DFT results

compound  space group  case  observed  functional  remark  result
FeAs4  C2/c, #15  -  -  SevenNet-l3i5 (machine-learned potential)  -  cell volume per atom 18.7 Å3/atom
Ti3Sr2BaO9  P4/mmm, #123  +3% uniaxial deformation along [110]  -  GGA-PBEsol  -  mean ε_trans -0.659 %
In4Se3S  P3m1  +2.25% shear strain between [11-20] and [0001]  -  rev-vdW-DF2  -  energy relative to the unstrained structure 0.357 meV/atom; tangential stress 0.171 GPa
CaSO4 (calcium sulphate)  F-43m, #216  +2% strain along [111], no Poisson relaxation  unstrained CaSO4 (anhydrite, Cmcm): electronic permittivity 2.5 (polycrystal, at optical frequencies), refractive index 1.58 (at 589 nm, single listed index), size of the birefringence 0.044 (at 589 nm, gamma minus alpha)  GGA-PBE  -  lowest zone-center optical phonon frequency (negative if imaginary) 36.80 cm⁻¹; average high-frequency dielectric constant 1.826; mean long-wavelength refractive index 1.351; extraordinary minus ordinary refractive index 0.002
Fe3Co4  R-3m  -  -  optB88-vdW  -  calculated band gap 0.00 eV
BiSbTe3  -  sheet  -  WC  doubtful: it includes the strain energy of another functional's geometry  ΔHf -0.12 eV atom⁻¹
Hg2P3Cl  C2/c, #15  -0.8% uniaxial deformation along [100]  -  GGA-PBEsol  -  energy relative to the unstrained structure 0.192 meV/atom; σ_uniaxial (tensile > 0) -0.362 GPa
B2 RuZr  -  -  volume 17.16 Å³/atom (diffraction)  SevenNet-0 (machine-learned potential)  -  cell volume per atom 17.7 Å3/atom
SnSiO4  P2  +2% uniaxial strain along [010], other dimensions held  -  r²SCAN  -  calculated band gap 2.86 eV
InGa5P3As3  Cm  -2.25% biaxial strain in the (001) plane  -  PBEsol+D3(BJ)  -  calculated Eg^dir 0.692 eV
C5Si7  P3m1, #156  -  -  GFN1-xTB (tight binding)  -  N(E) within ~0.4 eV of EF 0.149 states/eV per atom
MgLiF3  Pm-3m, #221  -  -  GGA-PBEsol  -  polycrystalline Poisson's ratio ν (Hill average) 0.263; polycrystalline longitudinal sound velocity 7.220 km s⁻¹; transverse sound velocity vt of the polycrystalline aggregate 4.094 km s⁻¹; Debye temperature from elastic constants 598.2 K